Calculated properties

Compound & Symmetry & Theory & Average volume per atom [Å³ per atom] & lab value \\
\hline
YPt$_{6}$B$_{2}$ & No. 191 & DFT (r2SCAN) & 16.3 & - \\
CaLaZn & No. 8 & DFT (r2SCAN) & 30.6 & - \\
Sr$_{2}$NaLaIr & No. 123 & revTPSS & 39.9 & - \\
BaZrAs2O8 & P-3m1 & DFT (r2SCAN) & 16.4 & - \\
Ti$_{5}$Mo & No. 164 & r2SCAN+SOC & 16.6 & - \\
NaPbSeCl & No. 160 & MS2 & 27.0 & - \\
potassium lutetium sulfide (KLuS$_{2}$) & No. 164 & mBEEF & 25.1 & KLuS2 (R-3m): volume = 24.61 Å³/atom (301 K, diffraction) \\
CaPdGa$_{2}$Pb & No. 107 & hybrid DFT (HSE06) & 22.1 & - \\
FeAsSe & No. 14 & optB88-vdW & 16.4 & - \\
Ga$_{2}$GeS & No. 166 & DFT (PBEsol) & 18.0 & - \\
yttrium niobate (YNbO$_{4}$) & No. 141 & DFT (PBEsol) & 14.4 & YNbO4 (C2/c): volume = 12.36 Å³/atom (diffraction) \\
ZrSe2 & R-3m & vdW-DF3-opt1 & 25.6 & - \\